At the r2SCAN meta-GGA level, HgCd2S3 (space group Cc) shows a shear modulus of 16 GPa and a Young's modulus of 45 GPa. At the r2SCAN+U level, Mo₂O₁₁V₂ (space group C2/c) shows a net magnetic moment of 0.0 μB per atom. According to r2SCAN meta-GGA, the (100) surface of Lu3Sb5O12 (space group I-43m) has a surface energy of 1.0 J/m². According to r2SCAN+rVV10, NbPV (space group Pnma) has a calculated band gap of 0.0 eV. At the r2SCAN meta-GGA level, Gd3TaO7 (space group Cmcm) (remark: the magnetic order is undecided) shows a largest atomic moment of 6.88 μB, a magnetisation of 0.55 T and a lead of parallel spins over the best other order of -3 meV per magnetic atom. According to r2SCAN meta-GGA, Li₄O₇P₂ (space group P1̄) has a density of 2.36 g/cm³, an energy above competing phases of -5 meV/atom and a cohesive energy of 5.06 eV/atom. According to r2SCAN meta-GGA, Co10SnB3 (space group Fm-3m) has a net magnetic moment of 0.8 μB per atom. At the TASK level, wolframite-type MgWO4 (space group P2/c) shows a calculated excess of the least direct gap over the band gap in TASK of 0.07 eV. According to RPA on RPBE's orbitals, for r2SCAN's lowest face, rhombohedral ErFO has a surface energy by the RPA of 0.56 J/m². According to HSE06 hybrid DFT, N₂SrZn₂ (space group P3̄m1) has a calculated least direct gap of 1.65 eV, a calculated band gap with spin-orbit coupling of 1.65 eV, a density of 6.09 g/cm³ and an energy above competing phases of 14 meV/atom. In experiments on N2SrZn2 (P-3m1), the band gap is 1.6 eV (powder). According to r2SCAN meta-GGA, IrNiSr (011) (space group Imma) has an adsorption energy of N by r2SCAN of -1.34 eV. At the r2SCAN meta-GGA level, BiGd₃O₃ (space group C2/m) shows a calculated least direct gap of 0.68 eV.